Crystal & Space group & Case & Method & Remark & Result & measured \\
\hline
MoWS4 & - & isolated sheet, +1.5% in-plane uniaxial strain perpendicular to the shortest lattice vector & HSE06 hybrid DFT & - & calculated min. direct gap 2.131 eV & - \\
cubic Al (aluminum) & Fm-3m & at 6 GPa & r2SCAN meta-GGA & - & DOS near E_F (about ±0.2 eV) 0.334 states/eV per atom; Fermi-surface average of v_F 15.39 10⁵ m/s; temperature of fusion (T_fus) 1480 K & Al (fcc, Fm-3m) at ambient pressure: melting point 932 K \\
antifluorite rubidium selenide & Fm-3m & (110) in-plane biaxial strain of +1.6% & GGA-PBE & - & volume per atom 45.5 Å³/atom & unstrained Rb2Se (Fm-3m): volume 42.97 Å³/atom (diffraction) \\
tetragonal Ag2CsSbTe4 & I-42m & - & GGA-PBEsol & - & density 5.654 g/cm³; average nearest-neighbour interatomic distance 2.879 Å; length of lattice vector a 7.527 Å; cell parameter along the c axis 10.17 Å; average distance from the Cs site to its 4 nearest neighbors 3.589 Å & - \\
tetragonal TaBiBa2O6 & P4/mmm & - & GGA-PBEsol & - & volume per atom 15.8 Å³/atom & - \\
tetragonal γ-lithium aluminate & - & - & r2SCAN meta-GGA & - & electron band mass 0.48 m0 & - \\
tetragonal Ni2PCl & P-4m2 & - & PET-OMat-S (machine-learned potential) & without LO-TO splitting & ω_max(Γ) 479 1/cm & - \\
RbO3Cl & R3m & - & DFT-LDA & - & volume per atom 15.4 Å³/atom & volume 17.51 Å³/atom (diffraction) \\
TaNbW2 & Pmmm & - & PET-MAD-S 1.6 (machine-learned potential) & - & arithmetic mean of the Voigt and Reuss shear moduli 72.10 GPa; Hill Young's modulus E_H 191.3 GPa; Poisson's ratio (Voigt–Reuss–Hill average) 0.326; polycrystalline P-wave velocity 4.211 km s⁻¹; speed of sound (shear waves, polycrystal) 2.139 km s⁻¹; Debye temperature derived from elastic moduli 278.1 K & - \\
SnSSe & - & sheet, -1% biaxial strain in its plane & GGA-PBEsol & doubtful & IP 6.16 eV & - \\
CuZn2O3 & P63mc & - & GGA-PBE & - & density 5.495 g/cm³; average nearest-neighbour interatomic distance 1.980 Å; length of lattice vector a 3.258 Å; cell parameter along the c axis 15.93 Å; average distance from the Cu site to its 4 nearest neighbors 1.991 Å & - \\
rhombohedral Mn3Mg2LiO8 & R3m & - & GGA-PBEsol & - & heat of formation -2.17 eV/atom & - \\
tetragonal CrNbO4 (chromium niobate) & I-4m2 & (110) in-plane biaxial strain of -0.5% & r²SCAN+rVV10 & - & maximum local spin moment 2.847 μB & - \\
monoclinic Pb2SeTe & C2/m & - & PET-MAD-S 1.6 (machine-learned potential) & - & volume per atom 32.3 Å³/atom & - \\
cubic Al3BAs4 & P-43m & - & HSE06@PBE & - & calculated VBM–CBM gap 1.17 eV & - \\
Cs2CdPbBr6 & Fm-3m & +1% biaxial strain in the (001) plane & PBE+D3(BJ) & - & electron band mass 0.27 m0 & - \\
ferroelectric lithium niobate & R3c & - & PET-OMat-S (machine-learned potential) & - & volume per atom 11.1 Å³/atom & volume 10.62 Å³/atom (diffraction) \\
orthorhombic SnCSi2O8 & Cmmm & - & GGA-PBEsol & doubtful: it includes the strain energy of another functional's geometry & heat of formation -1.53 eV/atom & - \\
CuSO4 & F-43m & at 1.5 GPa & r2SCAN meta-GGA & - & DOS near E_F (about ±0.2 eV) 0.831 states/eV per atom; spin polarization near the Fermi level -100 %; maximum local spin moment 0.676 μB & CuSO4 (Pnma) at ambient pressure: ordered moment 0.83 μB (for Cu, 4.2 K) \\
trigonal V2Se3Te & P3m1 & - & PBE+D3(BJ) & - & density 6.462 g/cm³; average nearest-neighbour interatomic distance 2.509 Å; length of lattice vector a 3.369 Å; cell parameter along the c axis 24.39 Å; average distance from the V site to its 6 nearest neighbors 2.528 Å & - \\
trigonal MoWS3Se & P3m1 & - & rVV10 & - & volume per atom 19.2 Å³/atom & - \\
Ti2PdNiSi2 & P21/m & - & r2SCAN meta-GGA & - & volume per atom 13.8 Å³/atom & - \\
monoclinic GeCO4 & P2 & - & GGA-PBEsol & - & average distance from the Ge site to its 4 nearest neighbors 1.753 Å & - \\
Mo2Co & Fm-3m & - & GGA-PBEsol & not the ground state; doubtful & maximum local spin moment 0.003 μB & - \\